Calculated properties

Experimentally, MgZnO2 (alloy, P63mc) has a band gap of 4.5 eV (film). We ran PBE on MgZnO2 (P4/mmm) (+3% uniaxial strain along [110]) and found that its theoretical min. direct gap is 2.419 eV. We ran LDA on tetragonal Co2NiSi6 (I4/mmm) (+1.2% biaxial strain in the (001) plane) and found that its electronic DOS in a window of about ±0.2 eV centered on the Fermi energy is 0.258 states/eV per atom. When cubic PdSe (Fm-3m) is calculated with PBEsol, the bulk modulus K is 131 GPa. Experimentally, LiBr (Fm-3m) has a volume of 20.81 Å³/atom (diffraction). When B1 LiBr is calculated with SevenNet-0+D3(BJ) (machine-learned potential), the atomic volume is 19 Å³ per atom. In experiments on Cs2LiYCl6 (Fm-3m), the band gap is 7.5 eV (estimate from optical spectroscopy). We ran AM05 on CLYC (Cs2LiYCl6) and found that its theoretical min. direct gap is 4.953 eV. We ran SevenNet-0 (machine-learned potential) on WSiC2 (P63mc) and found that its ΔHf is 0.2 eV/atom. We ran PBE on tetragonal ordered CdS0.5Se0.5 (P4/mmm) and found that its ΔHf is -0.5 eV/atom. When trigonal In3NP2 (P3m1) is calculated with PET-OMat-S (machine-learned potential) (remark: without LO-TO splitting), the highest-frequency Γ mode without LO–TO splitting is 472 1/cm. We ran revPBE on orthorhombic LaZrNO2 (Pmma) (at 5 GPa) (remark: doubtful) and found that its hole eff. mass (directional harmonic avg.) is 0.615 m0. When orthorhombic TiNbRu4IrAl3 (Amm2) is calculated with r²SCAN, the electronic DOS in a window of about ±0.2 eV centered on the Fermi energy is 0.333 states/eV per atom. When Mg2BVO6 (R3) is calculated with HSE03, the theoretical min. direct gap is 4.274 eV. When monoclinic ordered Ge0.4Si0.6 (C2/m) is calculated with PBE, the lowest ω_opt(Γ) (< 0 if imaginary) is 86.01 1/cm. We ran PBEsol on orthorhombic YInZr2N4 (Cmmm) and found that its atomic volume is 13 Å³ per atom. We ran PBE on cubic Mg2LiPd (Fm-3m) (on the lattice of Mg2PtPd) and found that its avg. NN distance rNN is 2.749 Å and its average distance from the Li site to its 8 nearest neighbors is 2.749 Å. When alpha-MnS (Fm-3m) is calculated with PBE (remark: not the ground state), the magnetic moment per atom is 2.2 μB per atom. We ran r²SCAN on orthorhombic Cd3Zn4O7 (Imm2) and found that its ΔHf is -1.4 eV/atom. We ran GFN1-xTB (tight binding) on hexagonal-diamond Ge (P63/mmc) (+3.6% biaxial strain in the (10-10) plane, other dimensions held) and found that its lowest ω_opt(Γ) (< 0 if imaginary) is 55.26 1/cm. When cubic Fe4Co3Pd (Im-3m) (on the lattice of Fe4Co3Ni) is calculated with PBEsol, the elastic stiffness constant C44 is 162.2 GPa and the highest spin moment of any atom is 2.691 Bohr magnetons. We ran PBE on GaVO4 (Cmmm) and found that its atomic volume is 10 Å³ per atom. We ran r²SCAN on hcp Ru (P63/mmc) (-2.4% biaxial strain in the (11-20) plane) (remark: without LO-TO splitting) and found that its highest-frequency Γ mode without LO–TO splitting is 303 1/cm. We ran PET-OMat-S (machine-learned potential) on monoclinic CoNiGeSi (P21/m) and found that its bulk modulus K is 155 GPa. We ran r²SCAN on monoclinic MgPb3V2O9 (Cm) and found that its magnetic moment per atom is 0.0 μB per atom. Experiment gives AlSb (F-43m) a smallest direct gap of 2.3 eV (300 K). We ran PBE on AlSb (F-43m) and found that its theoretical min. direct gap is 1.257 eV. When tetragonal AuBr (P42/ncm) (+2.4% biaxial strain in the (001) plane) is calculated with HSE06, the theoretical VBM–CBM gap is 2.3 eV.